DFT results

Crystal & Symmetry & Case & measured & Functional & Remark & Result \\
\hline
Ba3Se2Po & P-3m1, no. 164 & - & - & HSE06 & - & volume per atom 39.5 Å³/atom \\
BaPd2PSb & Fmmm & Se substituting for P, 1 in 6 & - & r²SCAN-L & - & average DOS within approximately ±0.4 eV of the Fermi level 0.421 states/eV per atom \\
SrCO3 & Ama2, no. 40 & B(C), 1 in every 6 substituted & - & PBEsol+D3(BJ) & - & total spin moment per cell 1 μ_B; max. atomic spin moment ms 0.350 μ_B \\
wolframite-type MoMgO4 & - & - & MoMgO4 (C2/m): optical gap = 4.97 eV (the energy at which the edge's Urbach tails converge, from 100 to 500 K, by optical absorption, on a single crystal) & B3PW91 & - & calculated electronic band gap 4.38 eV \\
Al2PtCa & R3m, no. 160 & (11-20) facet, thickness t = 4.3 Å & - & r2SCAN & - & surface formation energy 1.19 J m⁻² \\
Bi2CaS4 & - & neutral V(S) (6-fold site) in a sheet, 28-atom simulation cell & - & SG4 & doubtful & electron affinity χ 5.01 eV \\
GaZn4Au & P4/mmm, no. 123 & - & - & r²SCAN+SOC & - & calculated electronic band gap 0.00 eV \\
Ge3Sn2Pb3 & Fmm2, no. 42 & - & - & SevenNet-l3i5 (machine-learned potential) & - & ΔHf 0.16 eV/atom \\
IrCuGeS4 & Imma, no. 74 & neutral H(i), 28-atom simulation cell & - & PBEsol & - & calculated widest gap in the density of states around EF 0.319 eV; calculated HOMO-LUMO gap 0.000 eV \\
ordered In0.5Ga0.5Sb & P3m1, no. 156 & - & - & r2SCAN & - & a-axis lattice constant 4.472 Å; lattice parameter c 7.405 Å; density ρ 5.543 g/cm³; nearest-neighbor distance averaged over all atoms 2.710 Å; mean Ga–neighbor distance (4 nearest neighbors) 2.704 Å \\
SnGa3Co4 & R-3m, no. 166 & neutral Co(Ga) (8-fold site), relative to the pure elements, supercell of 32 atoms & - & r2SCAN & - & ΔEf 0.36 eV \\
Rh5V4 & I4/mmm, no. 139 & (100) facet, thickness t = 8.0 Å & - & HSE06 & - & electron work function 4.20 eV \\
Cu7Ni2 & P-31m, no. 162 & (10-10) facet, thickness t = 3.7 Å & - & r²SCAN+SOC & - & magnetic moment per atom 0.14 μB per atom \\
RhTi2C & R-3m, no. 166 & (11-20) facet, thickness t = 4.4 Å & - & r²SCAN+SOC & doubtful: it includes the strain energy of another functional's geometry & surface formation energy 2.62 J m⁻² \\
SnIr2U2 & P4/mbm, no. 127 & (100) facet, thickness t = 3.8 Å & - & PBEsol & - & electron work function 3.52 eV \\
CaZnSbH & R3m & (11-20) surface, 8.6 Å film & - & PBEsol & - & electron affinity χ 3.17 eV \\